Simulation summary

Ti2Ni [I4/mmm] by PET-OMat-S (machine-learned potential) -> cell volume per atom 15 A^3/atom [experiment: Ti2Ni (Fd-3m): volume = 15.11 Å³/atom (diffraction)]
CsBaGaCl6 [P312] by MACE-MPA-0+D3(BJ) (machine-learned potential) -> cell volume per atom 37 A^3/atom
YAgO2 [P63/mmc] by CHGNet 0.3.0 (machine-learned potential) -> cell volume per atom 17 A^3/atom
CsCl-type potassium hydride [Pm-3m], biaxial ε_∥ = -2.4%, (001) plane by HSE -> cell volume per atom 19 A^3/atom [experiment: unstrained KH (Fm-3m): volume = 23.15 Å³/atom (diffraction)]
post-perovskite calcium tin oxide by HSE -> cell volume per atom 12 A^3/atom [experiment: CaSnO3 (Pm-3m): volume = 10.97 Å³/atom (diffraction)]
Ga3Al4As7 [R3m] by GFN1-xTB (tight binding) -> cell volume per atom 23 A^3/atom
C5N4 [R3c], at 0.5 GPa by PBEsol+D3(BJ) -> cell volume per atom 13 A^3/atom
Mg4RhCd [P4/mmm] by SCAN+rVV10 -> cell volume per atom 18 A^3/atom
Li3SO4F [P-43m] by optB86b-vdW -> cell volume per atom 10 A^3/atom
HgZn3S4 [Cm] by r2SCAN+D3(BJ) -> cell volume per atom 21 A^3/atom
rhombohedral lanthanum aluminum oxide, -1% [11-20] uniaxial strain by r²SCAN -> cell volume per atom 11 A^3/atom [experiment: unstrained LaAlO3 (R-3c): volume = 10.85 Å³/atom (diffraction)]
La2InSbTe6 [Cm] by rVV10 -> cell volume per atom 38 A^3/atom
Ga6N2P3As [P3m1], biaxial ε_∥ = +3%, (0001) plane by GGA-PBEsol -> cell volume per atom 18 A^3/atom
Ta2V3Re [R-3m] by HSE12s -> cell volume per atom 15 A^3/atom
manganese disilicide (MnSi2) [Fm-3m] by HSE -> cell volume per atom 14 A^3/atom
TaZnGa2 [P4/mmm] by rev-vdW-DF2 -> cell volume per atom 15 A^3/atom